Formula	Symmetry	Case	observed	Theory	Remark	Result
As1 Ba1 Bi1 Ca1 Cd1	Cmc2₁	(010) face, 9.3 Å film	-	r2SCAN	-	surface energy γ 0.51 J m⁻²
Hf1 Ni1 Si1	R3̄m	point defect Hf_Ni⁰ (7-fold site), 36-atom cell, from the pure elements	-	HSE06	doubtful: it includes the strain energy of another functional's geometry	E_f 6.14 eV
Ca3 O6 Ta1	R3̄	point defect V_Ta⁰ (site 2 of 2), 40-atom cell	-	HSE06	-	N(E) within ~0.4 eV of EF 0.072 states/eV per atom
Ir1 Ti1	Cmcm	-	-	SevenNet-l3i5 (machine-learned potential)	-	bulk modulus 227 GPa
La1 Mn1 P2 Ru1	I4̄m2	(100) face, 4.0 Å film	-	HSE06	-	N(E) within ~0.2 eV of EF 0.139 states/eV per atom; spin polarisation near the Fermi level 62.18 %; maximum site-projected spin moment 3.202 μ_B
Fe1 Zn4 Zr1	F4̄3m	-	-	r2SCAN	-	lattice parameter along the a axis 6.981 Å
Cs2SnZn2Te4	C2/m	(010) surface, 4.5 Å film	-	HSE06	-	nearest-neighbor distance averaged over all atoms 2.865 Å; extent of the slab's atomic coordinates along the surface normal 2.779 Å; min. internuclear distance 2.532 Å
Cs2RhF4Cl2	I4/mmm	(100) surface, 13.8 Å film	-	HSE06	-	nearest-neighbor distance averaged over all atoms 2.306 Å; extent of the slab's atomic coordinates along the surface normal 13.06 Å; min. internuclear distance 1.886 Å
Pt4 Rh4 V1	I4/mmm	(110) face, 5.8 Å film	-	PBEsol	-	surface energy γ 2.29 J m⁻²
S8 Ti1 Zr3	-	2D sheet	-	PBEsol	-	electron affinity (EA) 5.65 eV
ferric arsenate	P1̄	-	FeAsO4 (P21/c): ordered moment 4.01 μB (for Fe, 4.2 K, time-of-flight neutron powder diffraction)	PBEsol	-	maximum site-projected spin moment 3.727 μ_B
cubic niobium-tin	-	point defect Sr_Nb, 1 in 24	-	MS-B86bl	-	N(E) within ~0.4 eV of EF 1.021 states/eV per atom
Cd6 Mg1 S3 Te4	R3m	point defect V_Te⁰ (site 3 of 4), 42-atom cell	-	HISS	-	calculated maximum gap around the Fermi energy 1.025 eV; calculated gap between the highest occupied and lowest unoccupied levels 1.025 eV
Ca4Zn3Sn	R-3m	(10-10) surface, 7.5 Å film	-	HISS	-	calculated VBM–CBM gap 0.00 eV
Pb1 S1 Sn1 Te1	Cm	-	-	PET-OMat-S (machine-learned potential)	without LO-TO splitting	highest-frequency Γ mode without LO–TO splitting 196 cm^-1
BaSrAl4O8	Imm2	neutral H interstitial, 28-atom cell	-	PBEsol+D3	-	calculated maximum gap around the Fermi energy 3.575 eV; calculated gap between the highest occupied and lowest unoccupied levels 0.000 eV